How well do first-principles methods describe Cs3Y2Br9 (R-3c)?

Volume. Calculations give 36.04 Å³/atom with r2SCAN+rVV10. Measurements give 37.16 Å³/atom (diffraction).